| Compound | Space group | Method | Remark | Volume per atom [Å^3/atom] | lab value |
|---|---|---|---|---|---|
| WMo3Se2Te6 | Pm | PBE+D3(BJ) | - | 23.3 | - |
| MnCoNi2 | Pmmm | PET-OMat-S (machine-learned potential) | not the ground state | 11.4 | - |
| ZrNb2CN2 | C2/m | GGA-PBEsol | - | 11.1 | - |
| In2GaAs2Sb | Imm2 | GGA-PBEsol | - | 28.2 | - |
| Sn2AsP | P4/mmm | r²SCAN | - | 22.6 | - |
| iron palladium (FePd) | R-3m | MACE-MPA-0 (machine-learned potential) | - | 14.1 | - |
| IrNiSi2 | Pmn21 | PET-OMAD-S (machine-learned potential) | - | 13.1 | - |
| CoNi2O3 | P-3m1 | rigid-ion Morse (force field) | - | 9.3 | - |
| Fe2PdCo3Ni3 | P31m | EAM (force field) | - | 11.7 | - |
| SnC2Si9 | Cm | PET-OMAD-S (machine-learned potential) | - | 16.7 | - |
| Bi3Se4 | R-3m | PBE+D3(BJ) | - | 28.3 | volume 29.67 Å³/atom (diffraction) |
| gamma-GaSe | R3m | r2SCAN+D3(BJ) | - | 24.6 | GaSe (P63/mmc): volume 24.13 Å³/atom (diffraction) |
| W2SSe3 | C2/m | PET-MAD-S 1.6+D3(BJ) (machine-learned potential) | - | 20.1 | - |
| BC2N | Pmm2 | GGA-PBEsol | - | 5.8 | - |
| Nb2CN | P4/mmm | GGA-PBEsol | - | 10.8 | - |
| WTi5C6 | C2/m | SevenNet-0 (machine-learned potential) | - | 10.2 | - |
| GaAlSb2 | P-4m2 | TPSS | - | 29.7 | - |
| PdAg3 | I4/mmm | PET-OMAD-S (machine-learned potential) | - | 16.0 | - |
| NbWMo | Fmm2 | GGA-PBE | - | 16.6 | - |
| γ-YDS | - | MACE-MPA-0+D3(BJ) (machine-learned potential) | - | 13.1 | Y2Si2O7 (C2/m): volume 12.91 Å³/atom (100 K, diffraction) |
| SrCaSi4 | P2/c | GGA-PBEsol | - | 21.2 | - |
| wurtzite cadmium telluride | P6_3mc | GGA-PBE | - | 35.9 | CdTe (F-43m): volume 34.01 Å³/atom (diffraction) |
| ZrV2H4 | I4_1/a | PET-OMat-S (machine-learned potential) | - | 8.4 | - |
| K2NiF4-type Ba2RuO4 | I4/mmm | GGA-PBEsol | - | 14.7 | - |
| LiPSe2 | C2/m | PET-OMat-S (machine-learned potential) | - | 21.6 | - |
| Mg2CdZn3O6 | R3 | r2SCAN+rVV10 | - | 12.3 | - |
| α-vanadia | Pmmn | SevenNet-0 (machine-learned potential) | doubtful: it relaxed to a cell whose proportions differ from the given one's by over 8% | 14.5 | volume 12.80 Å³/atom (292 K, diffraction) |
| NiFe | P-6m2 | PET-OMat-S (machine-learned potential) | - | 10.4 | NiFe (P4/mmm): volume 11.49 Å³/atom (diffraction) |
| zirconium(IV) chloride (ZrCl4) | P2/c | PBE+D3(BJ) | - | 27.2 | volume 27.82 Å³/atom (diffraction) |
| Ca2TeSe | P4/mmm | PBEsol+D3(BJ) | - | 27.3 | - |
| TiBrCl | P4/nmm | LDA | - | 20.2 | - |
| NaLiNb2O6 | R3 | LDA | - | 11.0 | - |